DFT results

PET-OMat-S (machine-learned potential) gives Ta₈Co(110) surface (space group #139) (film 6.8 angstroms in thickness) a surface energy of 2.46 J/m2.

HSE predicts that Ta₂Fe₃Ga(10-10) surface (space group #194) (film 12.5 angstroms in thickness) has a density of states within about 0.2 eV of the Fermi level of 0.542 states/eV per atom, a spin polarisation near the Fermi level of 18.59 % and a largest spin moment on one atom of 3.272 μB.

rev-vdW-DF2 predicts that the (001) surface plane of powellite (calcium molybdenum oxide) (film 8.5 angstroms in thickness) has an electron affinity of 4.26 eV.

HSE gives Be substituting for In in cadmium indium oxide (CdIn₂O₄) (space group #141) (on 1 of 8 sublattice sites) a computed widest gap near the Fermi level of 1.654 eV, a computed gap between filled and empty levels of 0.224 eV, a net spin moment of the cell of 1 μB and a largest spin moment on one atom of 0.405 μB.

HSE predicts that Ga₄AlPSb₄(100) surface (space group #44) (film 4.2 angstroms in thickness) has an ionization potential of 5.15 eV.

LDA predicts that a sheet of GeSe (space group R-3m) (2 layers) has a computed band gap of 0.57 eV. Measurements on GeSe (Pnma) find a band gap of 1.26 eV (nanostructure, 4 layers, diffuse reflectance).

PET-OMat-S (machine-learned potential) predicts that neutral B at an interstitial site in NbPt₃Ni₈ (space group #156) (36-atom simulation cell, with respect to the elemental phases) has a formation energy of 0.25 eV.

LDA predicts that a neutral vacant Ge site (9-fold site) in Ti₅Ge₃ (space group #69) (32-atom supercell) has a density of states within about 0.4 eV of the Fermi level of 1.139 states/eV per atom.

SG4 predicts that Sr₂Ni₃(11-20) surface (space group #164) (film 8.1 angstroms in thickness) has a density of states within about 0.2 eV of the Fermi level of 1.218 states/eV per atom.

vdW-DF3-opt2 predicts that Ta substituting for Y in yttrium hexaboride (YB₆) (space group #221) (on 1 of 4 sublattice sites) has a density of states within about 0.4 eV of the Fermi level of 0.177 states/eV per atom.

r²SCAN gives Ga substituting for Ge (site 2 of 2) in SrGe3 (space group I4/mmm) (1 in 24) a substitution energy of -0.13 eV.

PET-MAD-S 1.6 (machine-learned potential) gives Zr₃Hf₃GeSi₂ (space group #189) a shear modulus (Hill average) of 66.59 GPa, a Young's modulus (Hill average) of 168.6 GPa, an elastic constant C11 of 212.6 GPa, an elastic constant C12 of 69.90 GPa, an elastic constant C13 of 90.56 GPa and an elastic constant C33 of 159.6 GPa.

GGA-PBEsol predicts that a neutral Mg-on-Ga antisite (5-fold site) in Sr2Mg4InGa3 (space group P-4m2) (30-atom cell) has a density of states within about 0.4 eV of the Fermi level of 0.514 states/eV per atom.

GGA-PBEsol predicts that the (001) surface of ZrIr (space group Cmcm) (6.5 Å film) has a surface energy of 2.22 J/m2.

HSE gives Ir substituting for Pt in Ca₂RhPt₃ (space group #166) (on 1 of 12 sublattice sites) a substitution energy of 0.75 eV.

r²SCAN gives Ba₄Ti₄P₇N (space group #121) a density of 4.156 g/cm³, a mean distance to the nearest neighbour of 2.524 Å, a lattice constant a of 6.508 Å, a lattice constant c of 18.33 Å, a mean distance from N to its nearest neighbour of 2.150 Å and a mean distance from P to its nearest neighbour of 2.377 Å.

HSE12 predicts that HfCrAl₄ (space group #51) has a magnetic moment of 0.33 μB/atom.

GGA-PBEsol gives Hf substituting for Zr in ZrTiMo₂Si₄ (space group #25) (on 1 of 4 sublattice sites) a substitution energy of 0.00 eV.

vdW-DF gives the (110) surface of Pd2B (space group Pnnm) (10.4 Å film) a work function of 4.28 eV.

r²SCAN gives the (11-20) surface of KN3 (space group R-3m) (6.2 Å film) an ionization potential of 4.79 eV.

HSE gives Pb₅S₂I₆ (space group #12) a computed band gap of 2.45 eV. Experiment gives it an optical gap of 2.0 eV (single crystal, 298 K, approximate value, reflectance).

HSE predicts that B substituting for C (next to 6 Ta) in Zr₂Ta₂MoC₅ (space group #8) (on 1 of 15 sublattice sites) has a substitution energy of -0.05 eV.

rev-vdW-DF2 predicts that B2 CoGa (space group Pm-3m) has a density of states within about 0.4 eV of the Fermi level of 0.628 states/eV per atom.

r²SCAN predicts that Se substituting for O in SrRu₂O₆ (space group #162) (on 1 of 18 sublattice sites) (remark: doubtful: the cells may differ in a second way, such as a distortion that only some of them made, so their differences needn't come from the stated change) has a substitution energy of 2.41 eV.